## AsBa2I (R-3m)
SG4 results
V/N: 40.2 Å³/atom

## cobalt silver telluride (CoAgTe4) (P2/m), at 1.5 GPa
r2SCAN results
V/N: 24.9 Å³/atom

## B2Cl3I3 (Pm), at 4.5 GPa
LDA results
V/N: 23.9 Å³/atom

## M-yttrium tantalate, +2% uniaxial strain along [100]
PBEsol results
V/N: 12.2 Å³/atom
expt.: unstrained YTaO4 (P2/c): volume = 12.21 Å³/atom (diffraction)

## Ta3ZrVN5 (P3m1)
PBEsol results
V/N: 10.5 Å³/atom

## niobium vanadium sulfide (NbV2S6) (R-3)
rVV10 results
V/N: 18.6 Å³/atom

## magnesium zinc nitride (Mg2ZnN2) (I4/mmm), at 4 GPa
PET-OMat-S (machine-learned potential) results
V/N: 11.8 Å³/atom

## Sc2SnTe (R3m)
HISS results
V/N: 26.2 Å³/atom